{"formula": "copper chromium diselenide (CuCrSe2)", "sg": "R3m, #160", "case": "P = 10 GPa", "xc": "DFT-r2SCAN", "magnetization M [Bohr magnetons per atom]": 0.75}
{"formula": "Al2LaZn3", "sg": "P6/mmm", "xc": "DFT-r2SCAN", "ρλ along the c-axis [10⁻¹⁶ Ω m²]": 12.72}
{"formula": "CsMgCuSe2", "sg": "Cmme", "xc": "MACE-MPA-0 (machine-learned potential)", "lowest Γ-point phonon frequency excluding acoustic modes (imaginary reported as negative) [cm-1]": -41.76}
{"formula": "In2SiGeS6", "sg": "Cm, #8", "xc": "rVV10", "heat of formation [eV atom⁻¹]": -0.56}
{"formula": "CrMn2Ni", "sg": "Fm-3m, #225", "case": "+3.6% (001) biaxial strain", "xc": "optPBE-vdW", "remark": "doubtful", "magnetization M [Bohr magnetons per atom]": 1.07}
{"formula": "Pt3In", "sg": "R-3m, #166", "xc": "MS-PBEl", "volume per atom [Å3/atom]": 15.9, "experiment": "Pt3In (Pm-3m): volume 15.86 Å³/atom (diffraction)"}
{"formula": "Rb3O4F", "sg": "I4/mmm, #139", "xc": "HSEsol", "remark": "without LO-TO splitting", "highest phonon wavenumber at q = 0 (without LO–TO splitting) [cm-1]": 1300}
{"formula": "Cr3Si", "sg": "Pm-3n", "case": "-3% biaxial strain in the (111) plane, other dimensions held", "xc": "DFT (LDA)", "computed band-gap energy [eV]": 0.00, "experiment": "unstrained Cr3Si (A15, Pm-3n): band gap 0 eV (metallic, no gap)"}
{"formula": "CuBi3O6", "sg": "P2/m, #10", "xc": "DFT-r2SCAN", "remark": "without LO-TO splitting", "highest phonon wavenumber at q = 0 (without LO–TO splitting) [cm-1]": 598}
{"formula": "TiPS", "sg": "P4/nmm", "xc": "DFT-r2SCAN", "ρλ along the c-axis [10⁻¹⁶ Ω m²]": 43.16}
{"formula": "SrZrO3", "sg": "Imma", "xc": "DD-RSH-CAM", "computed band-gap energy [eV]": 6.31}
{"formula": "Ag3AlGa2O6", "sg": "C2/m, #12", "xc": "DFT-r2SCAN", "highest Γ-point phonon frequency of the simulation cell [cm-1]": 683.9, "energy of mixing ΔE_mix (reference states: AgAlO2 and AgGaO2, both in space group R-3m) [meV per atom]": 4.029}
{"formula": "GaAl4N5", "sg": "I-4, #82", "xc": "HISS", "B_0 [GPa]": 222}
{"formula": "CaSnSe2", "sg": "R-3m", "xc": "DFT-PBEsol", "remark": "without LO-TO splitting", "highest phonon wavenumber at q = 0 (without LO–TO splitting) [cm-1]": 204}
{"formula": "Pt2Mg3In", "sg": "Pn-3m, #224", "xc": "DFT-HSE06", "highest Γ-point phonon frequency of the simulation cell [cm-1]": 278.1}
{"formula": "Au3Zn", "sg": "Pm-3m, #221", "xc": "DFT-r2SCAN", "ρ [g/cm³]": 16.35, "⟨d_NN⟩ [Å]": 2.867, "unit-cell edge length a [Å]": 4.055, "mean distance d_avg of the 12 nearest atoms from the Zn site [Å]": 2.867}